Simulation summary

According to DFT (PBEsol), CeNiAlGa3 (space group No. 63) (constrained to the CeNiAlSi3 lattice) has a calculated band gap of 0.00 eV.
At the AM05 level, CsUTiTe5 (space group No. 51) shows a calculated band gap of 0.00 eV.
As measured, unstrained Zn2PN3 (Cmc21) has a band gap of 4.2 eV (powder, N K-edge X-ray emission and absorption spectroscopy). According to DSH, wurtzite-derived Zn2PN3 ((001) biaxial strain, ε = -1%) has a calculated band gap of 4.71 eV.
At the HSE06 hybrid DFT level, IrAgZnGa (space group No. 216) shows a calculated band gap of 0.00 eV.
In experiments on unstrained ZnS (phase not stated), the band gap is 3.67 eV. According to HSE06 hybrid DFT, zinc monosulfide (space group No. 156) ((10-10) biaxial strain, ε = +2%) has a calculated band gap of 3.17 eV.
At the HSE06+D3 level, SrSb4O6Br2 (space group I4/mmm) (+0.75% biaxial strain in the (001) plane) shows a calculated band gap of 0.97 eV.
At the r2SCAN-L level, HfTiAsSb (space group P63mc) shows a calculated band gap of 0.00 eV.
At the DD-RSH-CAM level, C7H7BrN2S (space group No. 2) shows a calculated band gap of 6.07 eV.